Computed values

compound & symmetry & system & functional & remark & result & lab value \\
\hline
trigonal ordered InAs0.5Sb0.5 (11-20) & P3m1 & 6.8-Å-thick slab & PBE & - & average distance from each atom to its closest neighbor 2.709 angstrom; film thickness (nucleus to nucleus) 5.225 angstrom; shortest interatomic contact 2.637 angstrom & - \\
Y4HfZr3O14 & R-3m & - & PW91 & doubtful: it includes the strain energy of another functional's geometry & formation energy per atom -3.61 eV/atom & - \\
cubic Li3In (110) & Fm-3m & 4.7-Å-thick slab & PBEsol & doubtful: it includes the strain energy of another functional's geometry & specific surface energy 0.65 J m⁻² & - \\
FeSi-type ZrSb (001) & - & 5.6-Å-thick slab & r²SCAN & - & WF 4.47 eV & - \\
Si2SnGe & P-4m2 & Al substituting for Si, 12.5% Al & PBE & - & a-axis length 4.120 angstrom; cell parameter along the c axis 5.932 angstrom; mean distance between the dopant and its 4 nearest neighbours 2.565 angstrom; atomic volume change ΔΩ/Ω0 1.202 % & - \\
triclinic CsTlO & P-1 & - & r²SCAN & - & ρ 6.843 g cm⁻³; average distance from each atom to its closest neighbor 2.542 angstrom; Cs–neighbour distance averaged over the 3 closest atoms 2.991 angstrom & - \\
rutile SnO2 (001) & - & 4.8-Å-thick slab & r²SCAN & - & specific surface energy 2.33 J m⁻² & - \\
orthorhombic CdMg3Se2Te2 & Cmm2 & - & PET-OMAD-S+D3(BJ) (machine-learned potential) & - & volume 28.9 Å3/atom & - \\
cubic Ta2NbIr & Fm-3m & - & PBEsol & - & volume 16.4 Å3/atom & - \\
hexagonal diamond Si & - & neutral hydrogen interstitial defect (H_i), 36-atom supercell & PBEsol & - & greatest distance moved by any host atom 0.436 angstrom & - \\
trigonal HgTiN2 (11-20) & P3m1 & 5.1-Å-thick slab & LDA & doubtful: it includes the strain energy of another functional's geometry & specific surface energy 1.23 J m⁻² & - \\
tetragonal BaZrO3 & I4/mcm & substitutional nitrogen impurity at the oxygen site (N_O) (6-fold site), x_N = 8.33% & TPSS & - & total spin magnetic moment of the cell 1 μB; largest local magnetic moment (spin contribution) 0.532 μB & - \\
zinc-blende Si0.5Ge0.5 (110) & - & 17.7 Å thick hydrogen-passivated film & HSE06@PBE & - & calculated band gap 1.40 eV & Si0.5Ge0.5 (alloy, amorphous): optical gap 1.43 eV (film, hydrogenated a-Si,Ge:H, about 50 at.% Ge, magnetron sputtered, Tauc plot) \\
cubic Rb2SbCl6 (111) & Fm-3m & 5.8-Å-thick slab & r2SCAN+rVV10 & - & specific surface energy 0.15 J m⁻² & - \\
hexagonal TiC (10-10) & P63/mmc & 9.3-Å-thick slab & vdW-DF-cx & - & D(E) averaged from about 0.2 eV below to about 0.2 eV above EF 0.147 states/eV per atom & - \\
rhombohedral SbAs & R3m & - & HSEsol & - & calculated band gap 0.00 eV & band gap 0 eV (metallic, no gap) \\
trigonal HfReSi & P31m & - & PBEsol & - & D(E) averaged from about 0.4 eV below to about 0.4 eV above EF 0.283 states/eV per atom & - \\
tetragonal BSbO4 & I41/amd & - & HSE06@PBE & - & calculated band gap 3.56 eV & - \\
alpha-NiS & - & substitutional gold impurity at the nickel site (Au_Ni), x_Au = 16.7% & PBEsol & - & a-axis length 3.502 angstrom; cell parameter along the c axis 5.170 angstrom; mean distance between the dopant and its 8 nearest neighbours 2.567 angstrom; atomic volume change ΔΩ/Ω0 7.685 % & - \\
Cr & Im-3m & (001) surface, 7.0 Å film & LDA & doubtful: it includes the strain energy of another functional's geometry & specific surface energy 4.42 J m⁻² & Cr (bcc, Im-3m): mean surface energy 2.2 J/m² \\
trigonal ordered Sc0.5Ga0.5N (11-20) & P3m1 & 5.1-Å-thick slab & PBE & - & CBM depth below vacuum 2.93 eV & - \\
rhombohedral Ga2CS & R3m & neutral gallium vacancy defect (Vac_Ga) (4-fold site), 28-atom supercell & rVV10 & doubtful: the moment doesn't fit the electron count, so bands are partly filled on this k-mesh & total spin magnetic moment of the cell 0.816 μB; largest local magnetic moment (spin contribution) 0.354 μB & - \\
monoclinic MgZn2O3 & C2 & - & rigid-ion Morse (force field) & - & volume 11.8 Å3/atom & - \\
trigonal W3MoSSe7 & P3m1 & neutral tungsten vacancy defect (Vac_W) (site 2 of 3), 36-atom supercell & PBEsol & doubtful & total spin magnetic moment of the cell 0.179 μB; largest local magnetic moment (spin contribution) 0.025 μB & - \\
InGa5P2As4 & Pm & neutral As vacancy (site 1 of 4), 24-atom cell, from the pure elements & LDA & - & defect formation energy 2.64 eV & - \\
alpha-Sn (110) & - & 9.4 Å thick hydrogen-passivated film & rVV10 & - & calculated minimum direct energy gap 0.262 eV & bulk Sn (α (gray tin), Fd-3m): band gap 0.0 eV (zero-gap) \\
trigonal InGa2SbAs2 & P3m1 & - & LDA & - & volume 25.8 Å3/atom & - \\
rhombohedral RbLaO2 (11-20) & R-3m & 7.5-Å-thick slab & PBE & - & CBM depth below vacuum 1.18 eV & - \\
willemite-II Si3N4 & I-43d & Ge substituting for N, 1 in 16 & LDA & doubtful: it includes the strain energy of another functional's geometry & substitution energy E_sub 7.76 eV & - \\
K2PbP3 & R-3m & - & LDA & - & formation energy per atom -0.10 eV/atom & - \\
rhombohedral PbSi7 & R3m & - & PET-OMAD-S (machine-learned potential) & - & formation energy per atom 0.18 eV/atom & - \\
MgZnSe2 & P63mc & (10-10) surface, 7.1 Å film & HSE06 & - & calculated band gap 2.62 eV & - \\